{"compound": "FeCoAl2", "space_group": "I4_1/amd", "method": "DFT-PBEsol", "net magnetization [μ_B/atom]": 0.13}
{"compound": "BaRuO4", "space_group": "I4_1/amd", "method": "DFT-r2SCAN", "net magnetization [μ_B/atom]": 0.00}
{"compound": "USiS", "space_group": "P4/nmm", "system": "+2.4% biaxial strain in the (001) plane, other dimensions held", "method": "DFT-r2SCAN", "net magnetization [μ_B/atom]": 0.76}
{"compound": "half-Heusler VCoSb", "system": "spins tetrahedral", "experimental value": "VCoSb (C1b, F-43m): saturation moment per atom = 0.06 μB (annealed at 850 C, weak itinerant ferromagnet, static magnetization)", "method": "DFT-PBEsol", "net magnetization [μ_B/atom]": 0.00}
{"compound": "ZrRuCoMg", "space_group": "F-43m", "system": "on the lattice of ZrRuCoAl", "method": "DFT-HSE06", "remark": "doubtful: the cells may be in different spin or electronic states, so their differences needn't come from the stated change", "net magnetization [μ_B/atom]": 0.21}
{"compound": "CoNi", "space_group": "Pm-3m", "experimental value": "CoNi (alloy, Fm-3m): saturation moment per atom = 1.235 μB (magnetic induction)", "method": "mBEEF", "net magnetization [μ_B/atom]": 1.31}
{"compound": "Ca5CrNi2O8", "space_group": "P4/mmm", "method": "DFT-HSE06", "net magnetization [μ_B/atom]": 0.40}
{"compound": "Ca2Co2N3", "space_group": "C2/m", "system": "at 10 GPa", "method": "DFT-PBEsol", "net magnetization [μ_B/atom]": 0.00}
{"compound": "MnAl", "space_group": "P4/mmm", "system": "+3% uniaxial strain along [110], other dimensions held", "method": "BLYP", "net magnetization [μ_B/atom]": 1.14}
{"compound": "Ni2SbAsO8", "space_group": "Imm2", "method": "DFT (LDA)", "net magnetization [μ_B/atom]": 0.16}
{"compound": "RhCo2Ni", "space_group": "Pmm2", "system": "+1.5% biaxial strain in the (001) plane, other dimensions held", "method": "DFT-PBEsol", "net magnetization [μ_B/atom]": 1.21}
{"compound": "RuFeCoGa", "space_group": "P4/nmm", "method": "DFT-HSE06", "net magnetization [μ_B/atom]": 1.27}